First-principles data

| compound | symmetry | system | functional | remark | result | expt. |
|---|---|---|---|---|---|---|
| tetragonal BaBrI | No. 129 | - | B3LYP | - | calculated E_gap 4.93 eV | BaBrI (Pnma): band gap 5.58 eV (measured exciton peak) |
| rhombohedral ordered Sc0.5Al0.5N | No. 166 | at p = 10 GPa | r2SCAN | without LO-TO splitting | maximum zone-center phonon frequency (no LO-TO splitting) 734 1/cm | - |
| trigonal ordered Cs0.5Li2.5Bi | No. 156 | - | HSE06 | - | lowest zone-centre optic mode frequency (negative when imaginary) 23.35 1/cm | - |
| trigonal C3HfMo2 | No. 164 | - | r2SCAN | - | enthalpy of formation -0.33 eV/atom | - |